First-principles data

Ti6Si2BC (space group C2/m), (001)-plane biaxial strain: +2%, cell clamped out of plane by TM → calculated bandgap 0.00 eV
ordered Ga0.625Al0.375Sb (space group Amm2) by DFT-HSE06 → calculated bandgap 1.19 eV
calcium ferrite-type CaAl2O4, 16 GPa by DFT-HSE06 → calculated bandgap 6.83 eV
Bi2BaS4 (space group Cmcm), using the SrBi2S4 cell parameters by DFT (LDA) → calculated bandgap 0.80 eV
InLi2KF6 (space group R-3) by evGW0@r2SCAN → calculated bandgap 10.33 eV
Al5InAs3P3 (space group P3m1), 3 GPa by GLLB-SC → calculated bandgap 1.22 eV
boron nitride (space group P-6m2), +1% axial strain in the [1-100] direction by DD-r2SCANH → calculated bandgap 6.59 eV [experiment: unstrained BN (P-6m2): optical gap = 6.04 eV (deep-UV cryogenic micro-photoluminescence of the exciton)]
C20H16Br4FeS8Se8 (space group P-1), -1.6% biaxial strain in the (010) plane by HSE06+D3(BJ) → calculated bandgap 0.00 eV
MnBa2B2O6 (space group C2/m), antiferromagnetic order between adjacent (110) planes by MS1 → calculated bandgap 3.31 eV
elemental nitrogen (space group R-3c) by GW (G0W0@HSE06) → calculated bandgap 14.05 eV [experiment: N2 (Pa-3): optical gap = 8.5 eV (film, 6 K, VUV absorption)]
InCrO4 (space group P-3m1), using the MoInO4 cell parameters by mBEEF → calculated bandgap 2.89 eV
TiSrH4 (space group R-3m), 8 GPa by vdW-DF3-opt2 → calculated bandgap 0.00 eV
URh2Si2 (space group Fmmm), +0.75% biaxial strain in the (110) plane by DFT-HSE06 → calculated bandgap 0.00 eV
ordered CdS0.2Se0.2Te0.6 (space group R3m), ordering with R3m symmetry, 14% of pairs unlike by DFT-HSE06 → calculated bandgap 1.00 eV
AlCoFe2C (space group P4/mmm), 6 GPa by DFT-r2SCAN → calculated bandgap 0.00 eV
Co2Ta (space group C2/m) by WC → calculated bandgap 0.00 eV
Ag5F4I (space group I4/m), using the Ag5F4Br cell parameters by DFT-HSE06 → calculated bandgap 1.46 eV
Mo2As3 (space group C2/m), -1% axial strain in the [001] direction by DFT-HSE06 → calculated bandgap 0.00 eV
IrLi2CuH6 (space group P-3m1), using the NaLi2IrH6 cell parameters by DFT-HSE06 → calculated bandgap 3.28 eV
Ag2Cs3I (space group P4/mmm), ε = +3% along [100], all other strain components zero by N12-SX → calculated bandgap 0.42 eV
Mg4Hg2S3Se3 (space group P3m1) by DFT-HSE06 → calculated bandgap 1.81 eV
Ge2Sn4Se5Te (space group P3m1), under +1.5% shear between [1-100] and [11-20] by DFT-HSE06 → calculated bandgap 0.40 eV
ZrPtPb (space group F-43m) by DD-RSH-CAM → calculated bandgap 0.88 eV
PbHf4Se8Te2 (space group P3m1) by DFT-HSE06 → calculated bandgap 0.00 eV
BiSc2LiO6 (space group R3), ordering with R3 symmetry, 12% of pairs unlike by DFT (LDA) → calculated bandgap 0.60 eV
Ge2Si3C2 (space group R3m), 4.5 GPa by GFN1-xTB (tight binding) → calculated bandgap 0.00 eV
MnZn3Te2Se2 (space group Cmm2), on the lattice of MnNi3Te2Se2 by DFT-PBEsol → calculated bandgap 0.00 eV
H2TeNF5 (space group P21), 1.5 GPa by TASK → calculated bandgap 3.62 eV
PbBa4SeI2 (space group P2/m) by DFT (LDA) → calculated bandgap 0.00 eV
Ni7Ge (space group P-6m2) by DFT-HSE06 → calculated bandgap 0.00 eV
Cd2MgS2Se (space group I4mm) by DFT-HSE06 → calculated bandgap 1.05 eV
Sn3S4SeTe (space group P3m1) by HSE12 → calculated bandgap 0.00 eV